DFT results

1. Y2AgTe in R-3m: HSE06 hybrid DFT calculated band gap 0.0 eV
2. α-Si₃N₄: DD-r2SCANH calculated band gap 7.3 eV; vs observed: optical gap 5.6 eV (powder, diffuse reflectance edge)
3. ordered MoSe₀.₅S₁.₅ in P2₁/m: evGW0 calculated band gap 1.3 eV; vs observed: MoSe0.5S1.5 (alloy, P63/mmc): optical gap 1.79 eV (1 layer, photoluminescence)
4. ordered Mg₀.₅Hg₀.₅Te in I4̄2d: DD-r2SCANH with spin-orbit coupling calculated band gap 1.6 eV